Simulation summary

r2SCAN gives intermetallic Fe2NiSn3 (#65) a V/N of 17.9 Å3/atom.
r2SCAN gives zirconium copper silicide (Zr2CuSi) (#12) a V/N of 17.8 Å3/atom.
PBEsol predicts that intermetallic Li2Fe3Pd3Al8 (#221) has a V/N of 12.9 Å3/atom.
r²SCAN+U predicts that CrDyGeO5 (#55) has a V/N of 11.0 Å3/atom.
r²SCAN+U gives thorium tungsten oxide (Th2W2O7) (#227) a V/N of 13.7 Å3/atom.
r²SCAN+D4 gives SbSe (#164) a V/N of 28.3 Å3/atom.
r²SCAN+rVV10 predicts that ruthenium iridium oxide (RuIrO5) (#136) has a V/N of 11.1 Å3/atom.
r²SCAN+rVV10 gives Sc3AsSe6 (#12) a V/N of 24.3 Å3/atom.
r2SCAN gives barium cobalt sulfide (Ba4CoS5) (#123) a V/N of 33.7 Å3/atom.
r²SCAN+U+rVV10 predicts that cesium molybdenum fluoride (Cs3MoF8) (#121) has a V/N of 18.6 Å3/atom.
r2SCAN gives intermetallic RbKPt (#194) a V/N of 31.5 Å3/atom.
As measured, BiVO4 (Pbcn) has a volume of 13.44 Å³/atom (diffraction). r2SCAN gives bismuth vanadate (#180) a V/N of 16.9 Å3/atom.
r²SCAN+rVV10 predicts that Th3SbAs3 (P4/nmm) has a V/N of 26.9 Å3/atom.
r²SCAN+rVV10 predicts that VS2F (#63) has a V/N of 18.0 Å3/atom.
r2SCAN gives hafnium nickel germanide (Hf2Ni9Ge) (#123) a V/N of 12.1 Å3/atom.
r2SCAN predicts that intermetallic Rb2PtHg (#225) has a V/N of 33.2 Å3/atom.